copper niobate (P21/c, No. 14) was studied in r²SCAN (remark: the magnetic order is undecided), where its largest atomic moment equals 0.69 μB, its magnetisation equals 0.00 T and its lead of parallel spins over the best other order equals -1 meV per magnetic atom.
MnVO3 (I41/amd) was studied in r2SCAN+U, where its largest atomic moment equals 4.01 μB, its magnetisation equals 0.94 T and its lead of parallel spins over the best other order equals 7 meV per magnetic atom.
CrMoCl6 (Cm) was studied in r²SCAN, where its largest atomic moment equals 2.72 μB, its magnetisation equals 0.18 T and its lead of parallel spins over the best other order equals -52 meV per magnetic atom.
As measured, LaMnO3 (perovskite, Pnma) has an ordered moment of 3.9 μB (for Mn). LaMnO3 (R-3c) was studied in r²SCAN, where its largest atomic moment equals 3.39 μB and its size of the spin polarisation at Fermi level equals 100 %.
Sr3Fe3O8 (Pmmm, No. 47) was studied in r²SCAN, where its largest atomic moment equals 3.36 μB, its magnetisation equals 0.00 T, its size of the spin polarisation at Fermi level equals 0.0 % and its lead of parallel spins over the best other order equals -60 meV per magnetic atom.
Within GGA-PBE, TiFe6Co3 (Pmmm, No. 47) is found to have a largest atomic moment of 2.68 μB, a magnetisation of 1.84 T, a size of the spin polarisation at Fermi level of 2 % and a lead of parallel spins over the best other order of 18 meV per magnetic atom.
U2NiSi3 (P6/mmm, No. 191) was studied in r²SCAN, where its largest atomic moment equals 2.32 μB, its magnetisation equals 0.00 T, its size of the spin polarisation at Fermi level equals 0.0 % and its lead of parallel spins over the best other order equals -24 meV per magnetic atom.
In experiments on Rh2CoSn (I4/mmm), the saturation moment per atom is 0.61 μB. Within r²SCAN, Rh2CoSn (I4/mmm, No. 139) is found to have a largest atomic moment of 2.13 μB, a magnetisation of 0.55 T, a size of the spin polarisation at Fermi level of 21 % and a lead of parallel spins over the best other order of 65.4 meV per magnetic atom.